DFT results

1. SnHfS₂Se₂ [P3m1, No. 156], -1% biaxial strain in the (0001) plane: HSE06@PBE calculated lowest direct bandgap 1.710 eV
2. Zn₂CdMgO₄ [Pm, No. 6], +3.6% uniaxial strain along [010], other dimensions held: PBE mean NN distance 2.041 Å, minimum distance from Mg to its nearest neighbors 1.983 Å, largest Mg–ligand distance in the first coordination shell 2.058 Å
3. YSc2InN4 [P2/m], -1% uniaxial strain along [001]: PBE calculated lowest direct bandgap 0.811 eV
4. Al₂Cu₄NbTi [P4/mmm, No. 123]: PBEsol (remark: doubtful: it includes the strain energy of another functional's geometry) formation enthalpy -0.19 eV per atom
5. MoV₂TaSe₆ [R3, No. 146], +2.25% biaxial strain in the (0001) plane: SevenNet-0 (machine-learned potential) V/N 20.7 Å³ per atom
6. Si₅GeSb₈ [Pm, No. 6]: PBE+D3(BJ) density of states within about 0.4 eV of the Fermi energy 0.321 states/eV per atom
7. beta-AlLi [Fd3̄m, No. 227]: r²SCAN density of states within about 0.2 eV of the Fermi energy 0.151 states/eV per atom, mean Fermi speed 5.298 10⁵ m/s
8. zinc-blende GaP [F-43m], +2.4% biaxial strain in the (001) plane: r2SCAN+D3(BJ) min. optical phonon freq. at Γ (imag. as negative) 360.6 cm^-1
9. Nb₃TaSi₃Ge [Pm, No. 6], +2.4% uniaxial strain along [001]: r²SCAN largest Ta–ligand distance in the first coordination shell 2.805 Å, ⟨ε_⊥⟩ -1.007 %
10. TaP [P6̄m2, No. 187]: PW91 density of states within about 0.2 eV of the Fermi energy 0.158 states/eV per atom
11. Ga₄PAs₃ [Amm2, No. 38]: PBEsol hole eff. mass (directional harmonic avg.) 0.105 mₑ, polycrystalline shear modulus in the Voigt-Reuss-Hill approximation 45.57 GPa, Young's modulus (Voigt–Reuss–Hill average) 113.2 GPa, Hill-averaged Poisson ratio 0.242, empirically estimated Vickers hardness 6.881 GPa
12. hexagonal CdTe: HSE06@PBE calculated lowest direct bandgap 1.499 eV; vs observed: CdTe (P63mc): band gap = 1.47 eV (film, UV-Vis absorption)
13. alpha-cristobalite SiO₂ [P4₁2₁2, No. 92], -1% biaxial strain in the (100) plane: PW91 strain energy E_s 0.694 meV atom⁻¹, avg. in-plane stress (+ = tension) -0.671 GPa
14. CuLi₂ClBr₂ [P3m1, No. 156]: PET-OMAD-S (machine-learned potential) min. optical phonon freq. at Γ (imag. as negative) -49.60 cm^-1
15. SnSSe [P3̄m1, No. 164]: rev-vdW-DF2 calculated energy gap 0.48 eV; vs observed: SnSSe (alloy, P-3m1): band gap = 1.59 eV (nanostructure, diffuse reflectance)
16. Zn₅HgTe₆ [Cm, No. 8]: LDA hole eff. mass (directional harmonic avg.) 0.143 mₑ
17. RbK2Mn2F7 [I4/mmm]: PBE0 (remark: not the ground state) calculated energy gap 4.85 eV
18. CdCaS₂O₈ [Amm2, No. 38], +1.2% uniaxial strain along [100]: LDA (remark: doubtful) hole eff. mass (directional harmonic avg.) 3.211 mₑ
19. Cd2PI [P3m1], +2% uniaxial strain along [11-20]: PBEsol calculated energy gap 0.00 eV
20. CoCuAl2 [P-6m2]: PBE calculated energy gap 0.00 eV
21. InAl3NAs3 [Cm], +1% biaxial strain in the (001) plane: HSE06@PBE calculated energy gap 1.11 eV
22. Fe₂OF₃ [Pmn2₁, No. 31]: r²SCAN (remark: not the ground state; doubtful: it includes the strain energy of another functional's geometry) energy per atom referenced to the Amm2 structure -5.37 meV atom⁻¹
23. NiCo₂Nb₃Si₃ [P3m1, No. 156], on the lattice of V3Co2NiSi3: PBE mean NN distance 2.295 Å, mean distance d_avg of the 10 nearest atoms from the Nb site 2.627 Å
24. Al₆CoIr₅ [Cmmm, No. 65], +2% uniaxial strain along [100]: PBE magnetic moment per atom 0.05 Bohr magnetons per atom